DFT results

formula  symmetry  system  experiment  functional  remark  computed energy band gap [eV]
beta-MoSi2  P6222  -  -  PBEsol+DMFT  -  0.00
FeCoGaSi (110) surface  F-43m, #216  d_slab = 5.9 Å  -  LDA  -  0.00
tetragonal yttrium niobate (101) surface  -  d_slab = 9.3 Å  bulk YNbO4 (C2/c): band gap = 4.4 eV (transmittance)  HSE12s  doubtful: the cells may differ in a second way, such as a distortion that only some of them made, so their differences needn't come from the stated change  5.38
Pt8Te (001) surface  I4/mmm, #139  d_slab = 7.9 Å  -  r2SCAN+SOC  -  0.00
double perovskite La2ZnPtO6 (010) surface  -  d_slab = 8.6 Å  -  HSE06  -  1.78
Al5NAs4 (010) surface  Cm, #8  d_slab = 5.8 Å  -  HISS  -  1.38
BaHfP2  C2/m  -  -  HISS  -  0.00
PtCuAl4  C2/m  (100) surface, 20.2 Å film  -  HSE06  -  0.00
BiSbS3  C2/m  sheet, 1 layer  -  N12-SX  -  2.14
Y5CuTe4 (110) surface  I4/m, #87  d_slab = 13.4 Å  -  r²SCAN  -  0.00
Mg2PtAg3O6  -  thin (010)-oriented layer, ~14 Å thick ({11-20} of the parent hexagonal lattice), outermost Mg replaced by Sr  -  HISS  -  0.00
VW3Cr4 (110) surface  P4/mmm, #123  d_slab = 4.2 Å  -  HSEsol  -  0.00
SrPd2In  R-3m  (10-10) surface, 8.0 Å film  -  HSE12s+SOC  -  0.00
Na2SrO2 (11-20) surface  P-3m1, #164  d_slab = 5.6 Å  -  HISS+SOC  -  3.20
LaYAuZn (110) surface  P4mm, #99  d_slab = 5.1 Å  -  HSE06  -  0.00
Ca2BiF  P2_1/c, #14  -  -  HSE06  -  1.47
KLi2VO4  I-42m  -  -  PBE0  -  6.37
La2Mn2O3Se2  I4/mmm  (100) surface, 6.0 Å film  bulk La2Mn2O3Se2 (I4/mmm): optical gap = 1.38 eV (powder, absorption onset)  HSE06  not the ground state  0.00
HNiOCl (010) surface  R3m, #160  d_slab = 4.9 Å  -  HISS  -  4.57
Cr4GeC2As (11-20) surface  P-6m2, #187  d_slab = 5.9 Å  -  HSE06  -  0.00
AlB2PAs2  Imm2  (100) surface, 8.8 Å film  -  WC  -  0.63
VIr5  Cmmm, #65  -  -  r²SCAN  -  0.00
Al2GaPAs2 (010) surface  Imm2, #44  d_slab = 5.9 Å  -  HSE06@PBE  -  1.17
ordered CdS0.4Se0.6  R3m, #160  -  -  HISS  -  1.92
Ba2Cu3O5  Immm  -  -  HSE06  -  0.00
ScAuZnAl  -  thin (110)-oriented layer, t ≈ 9 Å, outermost Zn atoms replaced with Cd  -  WC  -  0.00
Pd4Cu3In2  C2/m, #12  -  -  HSE06  -  0.00
MgZn2O3  P-3m1  (11-20) surface, 9.0 Å film  MgZn2O3 (alloy, P63mc): band gap = 3.99 eV (film, optical transmission)  HSE12  -  2.80
WRh4Pt4  I4/mmm  (100) surface, 8.2 Å film  -  GGA-PBEsol  -  0.00
VN  I41md  (110) surface, 5.6 Å film  bulk VN (NaCl type, Fm-3m): band gap = 0 eV (a metal, no gap)  HSE06  -  0.89
Co2Pt  -  thin (110)-oriented layer, roughly 7 Å in thickness, a {100} face of the cubic parent, outermost cobalt substituted with nickel  -  HSE06  -  0.00
CoCu3  C2/m, #12  -  -  r²SCAN  -  0.00